YAg8 in I4/mmm, (100) surface plane, thickness t = 8.8 Å by DFT-HSE06 => calculated band gap 0.00 eV
Mo2S3Se in P1 by HSE06+D3 => calculated band gap 1.51 eV; vs experiment: Mo2S3Se (alloy, P63/mmc): optical gap 1.79 eV (1 layer, photoluminescence)
Ag3AsSe4 in Pmn21, (100) surface plane, thickness t = 15.9 Å by DFT-PBEsol => calculated band gap 0.57 eV
Ni2Zn2Ge, slab cut parallel to the (10-10) plane, thickness ≈ 14 Å, indices referred to the ordered cell, Pt substituted for the outermost Ni by DFT-HSE06 => calculated band gap 0.00 eV
CoNi2Al2, slab cut parallel to the (10-11) plane, film thickness ~9 Å, plane indexed on the ordered lattice by HSE12s => calculated band gap 0.00 eV
NiAgAl2 in Fm-3m by DFT-r2SCAN => calculated band gap 0.00 eV
B4PAs2Sb in R3m by HISS+SOC => calculated band gap 1.28 eV
Pd8Au3, (100) film, about 8 Å thick ({510} on the underlying cubic axes), with Ag for the outermost Pd by HSEsol => calculated band gap 0.00 eV